With LAK, we obtain for NiAs-type platinum monobismuthide (space group P63/mmc) a calculated band gap of 0.0 eV. As measured, PtBi (P63/mmc) has a band gap of 0 eV (B8_1, a metal, no gap).
Calculations on a two-dimensional crystal of CdFeBr4 (in the unit cell of MnFeBr4) with DFT (r2SCAN) yield a calculated band gap of 0.0 eV.
With DFT (PBEsol), we obtain for PbRuO4 (space group P-421m) ((100) in-plane biaxial strain of -1%) a calculated band gap of 0.0 eV.
Calculations on Na6SbBi (space group P-6m2) (in the unit cell of Na6AsBi) with HSEsol yield a calculated band gap of 0.7 eV.
Calculations on YInSc2O6 (space group R32) (16 GPa) with mBJ yield a calculated band gap of 4.2 eV.
Calculations on Al4Te2SeS (space group P3m1) ((0001) in-plane biaxial strain of -1.6%) with PBE0@PBE yield a calculated band gap of 2.0 eV.
Calculations on Cs2LiOs2O6 (space group R-3) with DFT (LDA) yield a calculated band gap of 0.0 eV.
With PBEsol0, we obtain for ScYAl2O6 (space group P-3m1) (-3% (0001) biaxial strain, out-of-plane dimension fixed) a calculated band gap of 6.6 eV.
With RPBE+D3, we obtain for sibirskite (CaHBO3) a calculated band gap of 5.2 eV.
Calculations on WMoS3Te (space group P3m1) (-3% biaxial strain in the (0001) plane) with DFT (r2SCAN) yield a calculated band gap of 0.7 eV.
With r²SCAN+D3(BJ), we obtain for Al2TeSe (space group P3m1) a calculated band gap of 1.3 eV.
With DFT (LDA), we obtain for NiSi (space group Pmmn) (-2.25% uniaxial strain along [100], other dimensions held) a calculated band gap of 0.0 eV. In the lab, unstrained NiSi (Pnma) shows a band gap of 0 eV (a metal, no gap).
With PBE0@PBE, we obtain for Sn3MgO4 (space group Amm2) a calculated band gap of 2.2 eV.
With DFT (PBEsol), we obtain for cubic strontium nickel molybdate (+3% shear, axes [001] and [110]) (remark: doubtful) a calculated band gap of 0.6 eV. Experimentally, Sr2NiMoO6 (I4/m) has a band gap of 2.1 eV (nanostructure, optical absorption).
Calculations on a two-dimensional crystal of Bi3SbTe6 (both in-plane lattice constants changed by +1.6%) with HSE06@PBE yield a calculated band gap of 1.1 eV.
Calculations on La2ScAlO6 (space group P4/mmm) with LAK yield a calculated band gap of 3.5 eV.